First-principles data

formula; space group; system; functional; remark; result; expt.
B20 ruthenium monosilicide(001) surface; -; 7.0 Å thick; PBE; doubtful: it includes the strain energy of another functional's geometry; surface energy γ 2.08 J m-2; -
rock-salt ZrN; Fm-3m; -; PBEsol; -; atomic volume 11.8 A^3/atom; volume = 11.99 Å³/atom (diffraction)
orthorhombic TiHfGe2Si2; F222; -; LDA; -; density of states within about 0.2 eV of the Fermi energy 0.349 states/eV per atom; -
In2AlPAs2; P3m1; Pb substituting for In (next to 1 As and 3 P), 1 in 8; LAK; doubtful: the moment doesn't fit the electron count, so bands are partly filled on this k-mesh; "total spin moment ms of the cell 0.778 μB; maximum atom-resolved spin moment 0.113 μB"; -
orthorhombic Ga4NAs2Sb; Pmm2; Pb replacing Ga (next to 2 N), 1 out of 16; PBEsol; -; density of states within about 0.4 eV of the Fermi energy 0.085 states/eV per atom; -
hexagonal SiC (silicon carbide); P-6m2; (11-20) face, 7.7 Å thick; PBE; -; "mean nearest-neighbor separation 1.695 Å; film thickness (nucleus to nucleus) 6.469 Å; shortest nearest-neighbor distance 1.364 Å"; -
orthorhombic CaTiO3; Pnma; -; PBEsol; -; atomic volume 11.0 A^3/atom; volume = 11.17 Å³/atom (298 K, diffraction)
tetragonal calcium palladium arsenide (CaPd2As2); I4/mmm; -; LDA; doubtful: it includes the strain energy of another functional's geometry; formation energy -0.77 eV/atom; -
AlB2P3; Cmc21; -; PBE; -; "cell length a 10.32 Å; b lattice parameter 5.953 Å; unit-cell parameter c 5.616 Å; ρ_calc 2.724 g/cc; mean nearest-neighbor separation 2.052 Å; shortest nearest-neighbor distance 1.993 Å"; -
hexagonal strontium silver arsenide (SrAgAs); P63/mmc; Pb replacing Ag, 1 out of 8; PBE; doubtful: it includes the strain energy of another functional's geometry; substitution energy 1.60 eV; -
In5P4Sb; R3m; (11-20) surface, 6.4 Å film; vdW-DF-cx; -; conduction band minimum below the vacuum level 4.48 eV; -
HfTiZr2O8; I-42m; neutral O vacancy (3-fold site), 24-atom cell; r2SCAN; -; "calculated largest spacing between adjacent energy levels near the Fermi level 2.541 eV; calculated gap between the highest occupied and lowest unoccupied levels 0.698 eV"; -
trigonal MoWS2Se2; P3m1; neutral Mo vacancy, 24-atom supercell; r2SCAN+rVV10; doubtful: the moment doesn't fit the electron count, so bands are partly filled on this k-mesh; "total spin moment ms of the cell 1.875 μB; maximum atom-resolved spin moment 0.275 μB"; -
CrB-type strontium monosilicide(001) surface; -; 12.2 Å thick; PBE; -; surface energy γ 0.58 J m-2; -
trigonal HfSeTe; P3m1; 2D sheet, 1-layer; PBE+D3(BJ); -; "mean nearest-neighbor separation 2.740 Å; thickness t measured between outermost atomic centres 3.369 Å; cell length a 3.817 Å"; -
tetragonal indium aluminum antimonide (In2AlSb3); I-4m2; (100) face, 6.8 Å thick; HSE06; -; conduction band minimum below the vacuum level 4.39 eV; -